DFT results

cubic perovskite thallium manganese trichloride was studied in HSE06, where its enthalpy of formation equals -1.41 eV/atom.
Within r2SCAN, YbCuSi [P63/mmc] is found to have an enthalpy of formation of -0.57 eV/atom.
Au4V [I4/m, #87] was studied in PBE, where its compression modulus equals 140 GPa.
Within r2SCAN, Au3CaSi2 [P6/mmm, #191] is found to have an enthalpy of formation of -0.25 eV/atom.
dolomite-type SrMgC2O6 was studied in r2SCAN, where its ρ_calc equals 3.36 g/cm³, its energy above the convex hull of competing phases equals 10 meV atom⁻¹ and its cohesive energy per atom equals 5.91 eV/atom.
SiH4O [Cc, #9] was studied in HSE06, where its calculated minimum direct band gap equals 6.79 eV.
Within r2SCAN, AuPdMg [Pnma, #62] is found to have a calculated energy gap of 0.00 eV.
P4N4Br12 [P-1, #2] was studied in r²SCAN+D4, where its ρ_calc equals 3.35 g/cm³ and its energy above the convex hull of competing phases equals 50 meV atom⁻¹.
Ag2NaKF5 [Pmc2_1, #26] was studied in r2SCAN, where its ρ_calc equals 4.46 g/cm³, its energy above the convex hull of competing phases equals 45 meV atom⁻¹, its cohesive energy per atom equals 3.34 eV/atom and its total DOS at the Fermi energy equals 0.30 per eV per atom.
NiSb2O6 [P42/mnm] was studied in r²SCAN+U, where its spin polarisation of the current along its most favourable direction equals 0.0 %, its largest altermagnetic splitting between spin-up and spin-down bands equals 0.00 eV, its mean altermagnetic spin-splitting energy ⟨ΔE⟩ equals 0.000 eV and its E(lowest non-altermagnetic order) − E(lowest altermagnetic order) equals -6.9 meV per magnetic atom.
Within r²SCAN+U, NiAg2Cl4 [Cmmm, #65] is found to have an average volume per atom of 23.0 A^3/atom.
Within PBE, Sn3Pt2OsZr3 [P-62m, #189] is found to have a net magnetization of 0.00 μB/atom.
Within r²SCAN+U, Li2CuMnBr6 [P1] is found to have an average volume per atom of 24.0 A^3/atom.
CrLi2O3 [Fddd, #70] was studied in r2SCAN, where its enthalpy of formation equals -2.26 eV/atom.
Within r2SCAN, Cu3Pt4Si [Im-3m, #229] is found to have a ρ_calc of 15.48 g/cm³, an energy above the convex hull of competing phases of 95 meV atom⁻¹, a cohesive energy per atom of 5.19 eV/atom and a total DOS at the Fermi energy of 0.50 per eV per atom.
Cs3Rb3Br4Cl2 [C2/m] was studied in PBE, where its ρ_calc equals 3.23 g/cm³, its energy above the convex hull of competing phases equals 9 meV atom⁻¹ and its cohesive energy per atom equals 2.92 eV/atom.
LuSBr [P4/nmm, #129] was studied in r²SCAN+rVV10, where its enthalpy of formation equals -2.04 eV/atom.
Within DD-r²SCANH, ScAlO3 (scandium orthoaluminate) [R3c, #161] is found to have an offset of the lowest direct gap above the band gap computed with DD-r²SCANH of 0.16 eV.
Within HSE06, Cu2PbO2 [P2_1/c, #14] is found to have a calculated energy gap of 2.14 eV. As measured, Cu2PbO2 (C2/c) has a band gap of 1.7 eV (powder, optical measurement).
Sr3Al2C12 [P-6m2] was studied in r²SCAN+rVV10, where its calculated energy gap equals 0.00 eV.
ordered AuI0.5Br0.5 [P-42_1m, #113] was studied in r²SCAN+rVV10, where its enthalpy of formation equals -0.07 eV/atom.
FeLi2O3 [C2, #5] (element: Fe) was studied in r²SCAN, contact part, where its Fermi-contact part of the iron hyperfine field (HFF) equals 30.2 T.
Within r2SCAN, W2Ba3O9 [R-3c, #167] is found to have an average volume per atom of 14.9 A^3/atom. As measured, it has a volume of 14.77 Å³/atom (diffraction).
Within r2SCAN, LiMnCrSe2 [P-4m2] is found to have an average volume per atom of 21.4 A^3/atom.
LaSbTeO6 [P6_322, #182] was studied in r2SCAN, where its average volume per atom equals 15.1 A^3/atom.
Pd2Ca2Ge [Fdd2, #43] was studied in r2SCAN, where its average volume per atom equals 21.4 A^3/atom.
Within r2SCAN, CrAgLiO4 [Imma, #74] is found to have an average volume per atom of 11.6 A^3/atom.
Within HSE06, CaAu2C4N4 [C2/m, #12] is found to have a HSE06 band gap of 2.75 eV.
Cs4Cr3Br2Cl10 [Cm] was studied in r2SCAN, where its average volume per atom equals 29.0 A^3/atom.
Within r²SCAN+rVV10, Ti2AlTlO6 [Cm, #8] is found to have a ρ_calc of 5.32 g/cm³ and a cohesive energy per atom of 6.26 eV/atom.
B2 PtSc [Pm-3m, #221] was studied in r²SCAN, harmonic, where its frequency of the lowest-lying optic mode at the Brillouin-zone centre (r²SCAN, imaginary taken as negative) equals 160 cm⁻¹, its maximum Γ-point phonon frequency ω_max (r²SCAN, no non-analytic term correction) equals 160 cm⁻¹, its softest cell-doubling zone-boundary phonon in r2SCAN (imaginary frequencies given as negative) equals 20 cm⁻¹, its r²SCAN minimum phonon frequency (negative if imaginary, otherwise set to 0) equals 0 cm⁻¹, its highest frequency in the r²SCAN phonon dispersion equals 295 cm⁻¹ and its phonon DOS centroid (r2SCAN) equals 128 cm⁻¹.
Within r²SCAN+rVV10, CoI2 [I-42d] is found to have a calculated minimum direct band gap of 1.61 eV.